Computed values

| compound | space group | case | expt. | method | V/N [Å³/atom] |
|---|---|---|---|---|---|
| Cd3ZnSe4 | R-3m | - | - | DFT-r2SCAN | 21.9 |
| Y2CdSe4 | Fd-3m | at 2 GPa | - | DFT (LDA) | 26.2 |
| VSeTe | P-6m2 | - | - | rev-vdW-DF2 | 22.4 |
| GeTa | F4̄3m, #216 | - | - | revTPSS | 24.3 |
| BaO₆SrTi₂ | Fm3̄m, #225 | -1.5% uniaxial strain parallel to [111] | - | rigid-ion Morse (force field) | 12.3 |
| wurtzite SeZn | P6₃mc, #186 | +1.6% uniaxial strain parallel to [0001] | unstrained SeZn (P63mc): volume = 22.39 Å³/atom (diffraction) | MACE-MPA-0 (machine-learned potential) | 24.0 |
| Al₃N₈P₃ | P6̄, #174 | - | - | DFT-PBE | 11.1 |
| Al₃As₄In₃N₂ | P3m1, #156 | - | - | DFT-PBEsol | 20.8 |
| AlPbZn | P4mm, #99 | - | - | SevenNet-0 (machine-learned potential) | 23.0 |
| Ca₂H₆Os | Fm3̄m, #225 | - | - | MACE-MPA-0 (machine-learned potential) | 10.6 |
| BaF₇V | P2₁/m, #11 | - | - | PBE+U | 14.4 |
| CGe | P6₃/mmc, #194 | - | - | DFT (LDA) | 15.7 |
| MoSeTe | P6₃mc, #186 | -0.5% (0001) biaxial strain | - | PBE+D2 | 22.7 |
| GeSnO2 | P4mm | at 2 GPa | - | PBE+D3 | 15.6 |
| N₈SiTi₅ | F4̄3m, #216 | -2% (001) biaxial strain | - | GFN1-xTB (tight binding) | 9.0 |
| HfN₆Ti₂Zr₃ | P3̄m1, #164 | - | - | DFT-PBEsol | 10.9 |
| Cd₂GeO₆Sn | R3, #146 | - | - | SevenNet-l3i5 (machine-learned potential) | 11.9 |
| Ba₄Hf₃S₁₂Zr | P1̄, #2 | -1% uniaxial strain parallel to [001] | - | DFT-r2SCAN | 24.6 |
| H₂MoO₆Sn | R3̄, #148 | - | - | DFT-PBE | 9.1 |
| NaNbSe₃ | R3c, #161 | - | - | MACE-MPA-0+D3(BJ) (machine-learned potential) | 24.0 |
| CuNd₂O₄ | I4/mmm, #139 | -1.5% (001) biaxial strain | unstrained CuNd2O4 (I4/mmm): volume = 13.45 Å³/atom (20 K, diffraction) | CHGNet 0.3.0 (machine-learned potential) | 13.6 |
| O₄SiSn | Cmmm, #65 | - | - | DFT-PBE | 10.3 |
| FeO₆SeSr₂ | Fm3̄m, #225 | - | - | DFT-PBEsol | 11.8 |
| Zn7S4Se3 | R3m | +1.6% biaxial strain in the (0001) plane | - | MACE-MPA-0 (machine-learned potential) | 22.2 |